DFT results

Within r²SCAN+D3(BJ), a two-dimensional structure of orthorhombic SiP2 (silicon diphosphide) (Pbam) (2-layer slab) is found to have an ionization energy of 5.40 eV.
rock salt cadmium(II) telluride was studied in PBEsol (remark: doubtful), where its density of states within about 0.4 eV of the Fermi level equals 0.366 states/eV per atom.
The (111) surface of fluorite cadmium difluoride (Fm-3m) (thickness t = 15.9 Å) was studied in HSE06@PBE, where its calculated smallest direct gap equals 5.303 eV. Experiment gives bulk CdF2 (Fm-3m) a smallest direct gap of 8.7 eV.
Al-site Pb in rhombohedral AlVC2 (R3m) (site fraction 1/7) was studied in r²SCAN (remark: doubtful: it includes the strain energy of another functional's geometry), where its substitution energy equals 3.47 eV.